DFT results

At the PBEsol level, Ni5Au3 (I-4m2, tetragonal) (magnetic ordering: ferromagnetic) shows a volume of 12.9 Å³/atom. At the r²SCAN level, Au4S3 (I4_1/amd, tetragonal) shows a volume of 23.7 Å³/atom. According to r²SCAN, NiPt2Si3 (R3m, rhombohedral) has a volume of 15.3 Å³/atom. According to PBEsol, Fe3W2P (P6_3/mmc, hexagonal) has a volume of 11.7 Å³/atom. According to PBEsol, Ti5MoCo4 (P4/mmm) has a volume of 13.1 Å³/atom. At the HSE06 level, L12 Pt3Ti (under uniaxial strain of -0.5% in the [001] direction) shows a volume of 14.9 Å³/atom. In experiments on unstrained Pt3Ti (Pm-3m), the volume is 14.80 Å³/atom (diffraction). At the PET-OMAD-S+D3(BJ) (machine-learned potential) level, C5H14ClN3 (P21/c) (at 2 GPa) shows a volume of 7.3 Å³/atom. As measured, C5H14ClN3 (P21/c) at ambient pressure has a volume of 8.96 Å³/atom (143 K, diffraction). According to PBEsol, Ni3PdTi2HfAs4 (Pm, monoclinic) has a volume of 15.2 Å³/atom. At the r²SCAN level, MnFeGe (Pmmn) shows a volume of 13.4 Å³/atom. According to rev-vdW-DF2, AsCu3 (Pm-3m, cubic) has a volume of 13.0 Å³/atom. Measurements on AsCu3 (P-3c1) find a volume of 13.48 Å³/atom (diffraction). According to PBEsol, Co2Y2LaB2O3 (I4/mmm, tetragonal) has a volume of 12.3 Å³/atom. At the HSE06 level, Ga3LiCa (I-4m2, tetragonal) (under uniaxial strain of -1.5% in the [100] direction) shows a volume of 19.6 Å³/atom.